DFT results

compound; symmetry; system; method; remark; result; lab value
SnBiSbTe4; R3m, no. 160; -; LDA; -; volume per atom 31.8 Å³/atom; -
Fe3CoB4; Pm; -2.25% biaxial strain in the (001) plane; PBE; -; volume per atom 7.8 Å³/atom; -
LaTiTaNbO8; P2; -; MACE-MPA-0 (machine-learned potential); -; volume per atom 12.9 Å³/atom; -
Zr2Ni2Ge3Si; Pm, no. 6; +5.4% shear strain between [100] and [010]; MACE-MPA-0 (machine-learned potential); -; "elastic strain energy 6.145 meV/atom; shear stress component 2.281 GPa"; -
NbAs; I41md; -1% biaxial strain in the (110) plane; PBEsol; -; "elastic strain energy 4.900 meV/atom; average in-plane normal stress (+ tensile, − compressive) -4.380 GPa"; -
ordered In0.5Ga0.5N; P3m1, no. 156; at 3 GPa; PET-OMAD-S (machine-learned potential); without LO-TO splitting; highest optical phonon frequency at Γ 657 1/cm; -
ordered Sc0.8In0.2N; I4/m, no. 87; +1% biaxial strain in the (001) plane; r2SCAN; -; lattice strain perpendicular to the (001) planes -0.643 %; -
vanadium dioxide (VO2); I4_1/amd, no. 141; -; PBE; -; net magnetization 0.33 μB/atom; -
Ge5Si; Imm2, no. 44; -3% uniaxial strain along [100]; PBEsol; -; "maximum first-shell bond length around silicon 2.404 angstrom; strain averaged over the two transverse directions 0.629 %"; -
Hg4Zn4S7Se; P3m1, no. 156; -1.5% uniaxial strain along [0001]; PBE; -; strain averaged over the two transverse directions 0.476 %; -
beta-TaNO; -; -; r2SCAN; -; "a-axis lattice constant 4.979 angstrom; b lattice parameter 5.043 angstrom; c-axis lattice parameter 5.195 angstrom; ρ_calc 10.89 g/cm^3; mean NN distance 2.026 angstrom; β (conventional cell) 99.58 degrees"; a = 4.967, b = 5.035, c = 5.183 Å (baddeleyite (monoclinic), 300 K, powder XRD, on the paper's own axes)
Cs2HgTe2; Pbam, no. 55; -; PBEsol; -; effective mass of electrons 0.35 m_0; -
L12 YPt3; Pm-3m; -; PBEsol; -; "electronic DOS in a window of about ±0.2 eV centered on the Fermi energy 0.665 states/eV per atom; average band velocity magnitude at EF 4.134 10⁵ m/s; direction-averaged Drude plasma frequency 4.987 eV; directionally averaged resistivity–mean free path product 10.05 10⁻¹⁶ Ω m²"; -
MoS2; -; sheet; Stillinger-Weber (force field); without LO-TO splitting; highest optical phonon frequency at Γ 506 1/cm; -
Si3Ge5; P3m1; -; PBE0; -; computed energy band gap 1.48 eV; -
Ti2TaRu3; P4/mmm, no. 123; -; PBE; -; "direction-averaged Drude plasma frequency 4.067 eV; basal-plane Drude plasma energy ħω_p 4.290 eV; intraband plasma frequency ωp (E ∥ c) 3.579 eV; directionally averaged resistivity–mean free path product 13.54 10⁻¹⁶ Ω m²; ρ0λ within the basal plane 12.74 10⁻¹⁶ Ω m²; ρλ along the c-axis 15.47 10⁻¹⁶ Ω m²"; -
rock-salt hafnium nitride; Fm-3m, no. 225; -; RPBE; without LO-TO splitting; highest optical phonon frequency at Γ 474 1/cm; -
Sc2Ge2Te5; P3m1, no. 156; P3m1 order with 36% unlike pairs; rev-vdW-DF2; -; "ρ_calc 5.621 g/cm^3; mean NN distance 2.858 angstrom; a-axis lattice constant 4.094 angstrom; c-axis lattice parameter 35.54 angstrom"; -
SnAl6; C2/m; -; PET-OMat-S (machine-learned potential); -; incompressibility 61 GPa; -
B2NP; R3m, no. 160; +0.8% biaxial strain in the (11-20) plane; PET-MAD-S 1.6 (machine-learned potential); -; volume per atom 8.9 Å³/atom; -
Ba2HfRuO6; P4/mmm, no. 123; -1.6% biaxial strain in the (001) plane; r2SCAN; "not the ground state; doubtful"; elastic strain energy 7.080 meV/atom; -
ScZnInO4; R3m, no. 160; -; AM05; -; computed minimum vertical band gap 1.921 eV; -
Sn2AlTaO6; P4/mmm, no. 123; -; PBE; -; volume per atom 12.3 Å³/atom; -
perovskite rubidium manganese fluoride; Pm-3m, no. 221; -; LDA+U; -; elastic Debye temperature θD 370.8 K; Debye temperature 376.6 K (perovskite (cubic), 295 K, from elastic constants, from room-temperature elastic constants, Hill average)